Computed values

TbCo3B2 in P6/mmm / GGA-PBEsol / mean density of states in a window of roughly ±0.4 eV centred on EF 1.329 states/eV per atom / spin polarization P close to the Fermi level -63.86 % / largest local spin magnetic moment μ_spin 6.001 Bohr magnetons; vs experiment: ordered moment = 5.4 μB (for Tb, neutron scattering)
tetragonal PtCu₂Al in P4/mmm, no. 123, neutral Al-on-Pt antisite defect (AlPt), 32 atoms per supercell / LDA / mean density of states in a window of roughly ±0.4 eV centred on EF 0.361 states/eV per atom
monoclinic TaW₃S₅Se₃ in Cm, no. 8, neutral S-on-Se antisite defect (SSe) (site 1 of 3), 24 atoms per supercell / r2SCAN+D3(BJ) / mean density of states in a window of roughly ±0.4 eV centred on EF 0.237 states/eV per atom
trigonal Nb₂Pt₂S₇Br in P3m1, no. 156, pair in the middle configuration / MS-PBEl (remark: doubtful: the average over energy may be far from the value at the Fermi level itself, and can even change the other way) / mean density of states in a window of roughly ±0.4 eV centred on EF 0.390 states/eV per atom
Ni2CuAl2 in R3m / r2SCAN+rVV10 / mean density of states in a window of roughly ±0.4 eV centred on EF 0.528 states/eV per atom
tetragonal ScFe₂Al₄ in I4/mmm, no. 139, Tl substitutional on Al (TlAl), 1/16 substitution / r2SCAN+rVV10 / mean density of states in a window of roughly ±0.4 eV centred on EF 0.510 states/eV per atom / spin polarization P close to the Fermi level -16.44 % / net spin magnetic moment per cell 17.4 Bohr magnetons / largest local spin magnetic moment μ_spin 2.454 Bohr magnetons
trigonal V₃CoNi₂Si₃ in P3m1, no. 156, neutral Ni vacancy (Vac_{Ni}) (next to 1 Si and 7 V), 36 atoms per supercell / GGA-PBEsol / mean density of states in a window of roughly ±0.4 eV centred on EF 0.920 states/eV per atom / spin polarization P close to the Fermi level 1.34 % / net spin magnetic moment per cell 2.296 Bohr magnetons / largest local spin magnetic moment μ_spin 1.167 Bohr magnetons
Heusler TiCo2Al in Fm-3m, Cu substituting for Ti, 25% Cu / HLE17 (remark: doubtful) / mean density of states in a window of roughly ±0.4 eV centred on EF 0.566 states/eV per atom / spin polarization P close to the Fermi level 12.19 % / net spin magnetic moment per cell 3.994 Bohr magnetons / largest local spin magnetic moment μ_spin 0.885 Bohr magnetons
Zr6GaBi in Pm-3, Hg substituting for Ga, 1 in 4 / HSE / mean density of states in a window of roughly ±0.4 eV centred on EF 0.903 states/eV per atom
tetragonal Ca₂MnNi₄As₃ in P-4m2, no. 115, neutral H in an interstitial position (Hᵢ), 30 atoms per supercell / LDA (remark: not the ground state) / mean density of states in a window of roughly ±0.4 eV centred on EF 0.643 states/eV per atom / spin polarization P close to the Fermi level 3.05 % / net spin magnetic moment per cell 11.48 Bohr magnetons / largest local spin magnetic moment μ_spin 3.790 Bohr magnetons
monoclinic Ti₃Pt₄Si₄ in C2/m, no. 12, neutral Pt-on-Ti antisite defect (PtTi) (13-fold site), 33 atoms per supercell / r²SCAN / mean density of states in a window of roughly ±0.4 eV centred on EF 0.506 states/eV per atom
tetragonal Y₁₅TaIr₁₂Au₄ in I4mm, no. 107 / HISS / mean density of states in a window of roughly ±0.4 eV centred on EF 0.415 states/eV per atom
BaMgPb in P4/nmm / HSE / mean density of states in a window of roughly ±0.4 eV centred on EF 0.127 states/eV per atom
monoclinic Sn₂GeSi in Pm, no. 6, Bi substitutional on Sn (BiSn) (site 4 of 6), 1/12 substitution / r2SCAN+D3(BJ) / mean density of states in a window of roughly ±0.4 eV centred on EF 0.148 states/eV per atom
tetragonal Co₂ZrSi₂ in I4/mmm, no. 139 / MS0 / mean density of states in a window of roughly ±0.4 eV centred on EF 0.403 states/eV per atom
alpha-ThSi2-type calcium disilicide, Sr substitutional on Ca (SrCa), 1/18 substitution / r2SCAN+D3(BJ)-ATM / mean density of states in a window of roughly ±0.4 eV centred on EF 0.261 states/eV per atom
rhombohedral La₃Rh₂ in R-3, no. 148 / N12-SX / mean density of states in a window of roughly ±0.4 eV centred on EF 0.620 states/eV per atom
monoclinic Sn₂GeTe₃Se in Cm, no. 8 / AM05 / mean density of states in a window of roughly ±0.4 eV centred on EF 0.382 states/eV per atom
MgSc2Mn in P4/mmm / HSE / mean density of states in a window of roughly ±0.4 eV centred on EF 0.625 states/eV per atom / spin polarization P close to the Fermi level -23.89 % / largest local spin magnetic moment μ_spin 3.845 Bohr magnetons
Ba3SnN in Pm-3m / rev-vdW-DF2 / mean density of states in a window of roughly ±0.4 eV centred on EF 1.153 states/eV per atom
cubic Mg₆Bi₂N in Fm-3m, no. 225 / GGA-PBEsol / mean density of states in a window of roughly ±0.4 eV centred on EF 0.342 states/eV per atom
MgVGe in P4/nmm / HSE / mean density of states in a window of roughly ±0.4 eV centred on EF 0.432 states/eV per atom
hexagonal Zr₆MnIn₂ in P-62m, no. 189, neutral In-on-Zr antisite defect (InZr) (14-fold site), 27 atoms per supercell / r2SCAN+rVV10 / mean density of states in a window of roughly ±0.4 eV centred on EF 0.979 states/eV per atom
Cu2Al in I41/amd / HISS / mean density of states in a window of roughly ±0.4 eV centred on EF 0.183 states/eV per atom